First-principles data

| Crystal | Space group | System | lab value | Theory | Remark | Result |
|---|---|---|---|---|---|---|
| rubidium tellurite (Rb2TeO3) | P321, No. 150 | +0.75% biaxial strain parallel to (0001) | - | HISS | without LO-TO splitting | ω_max(Γ) 824 cm^-1 |
| ZnCuRu2 | P4mm, No. 99 | - | - | rev-vdW-DF2 | - | density of electronic states g(E) within roughly 0.2 eV on either side of the Fermi level 0.511 states/eV per atom; average Fermi velocity 4.377 10⁵ m/s |
| RhCoSi4 | P4/mmm, No. 123 | - | - | r2SCAN | - | polycrystalline shear wave velocity 3.392 km s⁻¹; Debye temperature from elastic constants 475.2 K |
| PbAlO3 | P-31m, No. 162 | - | - | PBEsol | without LO-TO splitting | ω_max(Γ) 663 cm^-1 |
| shirokshinite (Mg2NaKSi4O10F2) | - | - | - | r2SCAN | - | lowest zone-center optical phonon frequency (negative if imaginary) 75.08 cm^-1 |
| TiCoSb | P4/nmm | - | TiCoSb (half-Heusler, F-43m): highest zone-centre phonon 264 cm⁻¹ (300 K, Raman spectroscopy) | PBEsol | without LO-TO splitting | ω_max(Γ) 275 cm^-1 |
| Mn6Ta3ZrHf2 | Cmmm, No. 65 | - | - | PBEsol | doubtful: it relaxed to a cell whose proportions differ from the given one's by over 8% | volume per atom 14.5 Å³/atom |
| tantalum pentoxide (Ta2O5) | Pmmn, No. 59 | +1.6% biaxial strain parallel to (100) | - | PBEsol | - | frequency of the highest optical mode at Γ in the computed cell 956.2 cm^-1; strain energy 7.765 meV/atom; average in-plane normal stress (+ tensile, − compressive) 5.480 GPa |
| OsHCl6 | C2/m, No. 12 | at p = 2 GPa | - | PBEsol+SOC | - | maximum site-projected spin moment 1.342 μ_B; maximum on-site orbital magnetic moment (absolute value) 0.059 μ_B |
| Ge2ZrTiO8 | Cmm2 | on the lattice of Hf2ZrTiO8 | - | HSE06 | - | calculated electronic band gap 3.29 eV |
| HfAl2MgO6 | R3, No. 146 | - | - | MACE-MPA-0 (machine-learned potential) | - | volume per atom 10.0 Å³/atom |
| Ru2ZrSc | Fm-3m, No. 225 | - | - | SCAN | - | density of electronic states g(E) within roughly 0.2 eV on either side of the Fermi level 0.413 states/eV per atom; average Fermi velocity 7.055 10⁵ m/s |
| InCsBr3 | Imm2, No. 44 | -1.5% biaxial strain parallel to (001) | - | r2SCAN | - | volume per atom 44.0 Å³/atom |
| SnAuBa | P6_3/mmc, No. 194 | - | - | r2SCAN | - | a 4.704 Å; c lattice constant 10.08 Å; ρ 7.787 g/cm3; average nearest-neighbor distance 3.046 Å |
| SrSb2SnO6 | R3 | at 4 GPa | - | PBEsol | - | low-frequency dielectric constant 21.5 |
| Lu2Ba2O5 | P4/mmm, No. 123 | +1.5% biaxial strain parallel to (001) | - | r2SCAN | - | mean clamped-ion dielectric constant 4.007; zero-frequency electronic refractive index (directional average) 2.002; birefringence (ne − no) 0.037 |
| InGa2AsSb2 | Imm2, No. 44 | - | - | PBEsol | - | B0 52 GPa |
| Sn3HfSSe7 | P3m1, No. 156 | - | - | TASK | - | me* 0.52 m_e |
| Tl4CdSb4Te | R3m, No. 160 | in the CdTl4Sb4Se lattice | - | PBEsol | without LO-TO splitting | ω_max(Γ) 163 cm^-1 |
| Al2Ga3La | P-3m1, No. 164 | - | - | PBEsol | - | second-order elastic constant C33 122.5 GPa; second-order elastic constant C44 49.62 GPa; basal-plane ρλ 14.50 10⁻¹⁶ Ω m²; VRH Poisson's ratio 0.268; longitudinal wave velocity of the polycrystalline aggregate 4.721 km s⁻¹; polycrystalline shear wave velocity 2.657 km s⁻¹ |
| H4NF-I | - | at p = 6 GPa | H4NF (P63mc) at ambient pressure: volume 10.17 Å³/atom (diffraction) | LDA | - | volume per atom 7.6 Å³/atom |
| Au3Sr2Ge | R-3m, No. 166 | (0001) biaxial strain, ε∥ = +1.5%, ε⊥ = 0 | - | r2SCAN | - | density of electronic states g(E) within roughly 0.2 eV on either side of the Fermi level 0.387 states/eV per atom; strain energy 5.138 meV/atom; average in-plane normal stress (+ tensile, − compressive) 2.252 GPa |
| Bi2ScAlO6 | R3 | -0.75% biaxial strain in the (0001) plane | - | r2SCAN | - | a 5.521 Å; c lattice constant 13.96 Å; ρ 7.917 g/cm3; average nearest-neighbor distance 2.004 Å; min. Al–1NN distance 1.885 Å; maximum distance from Al to its first-shell neighbors 1.966 Å |
| TaLa2NaO6 | P2_1/c, No. 14 | +3% uniaxial strain parallel to [100] | - | PBEsol | - | low-frequency dielectric constant 31.7 |
| LiLaO2 | R-3m | - | - | PET-MAD-S 1.6 (machine-learned potential) | - | lowest zone-center optical phonon frequency (negative if imaginary) 166.7 cm^-1 |
| ZnScInSSe3 | P1 | - | - | WC | doubtful: it includes the strain energy of another functional's geometry | ΔEf -0.88 eV atom⁻¹ |
| MgPd2Pt2 | Immm, No. 71 | in the Pt2Pd2Zn lattice | - | r2SCAN | - | lowest zone-center optical phonon frequency (negative if imaginary) 70.50 cm^-1 |
| Co2RuNb | P4/mmm, No. 123 | - | - | BEEF-vdW | - | B0 236 GPa |
| ZnCd2MgS4 | R3m, No. 160 | - | - | WC | - | volume per atom 23.1 Å³/atom |
| B5P3AsSb | R3m, No. 160 | +1.8% shear deformation between [1-100] and [0001] | - | r2SCAN | - | lowest zone-center optical phonon frequency (negative if imaginary) 93.85 cm^-1 |
| Rb2PbZnF6 | Fm-3m | - | - | LDA | - | calculated electronic band gap 3.67 eV |
| Ag2HfBr4Cl2 | C2/m | - | - | r²SCAN+D3(BJ) | doubtful | me* 1.01 m_e |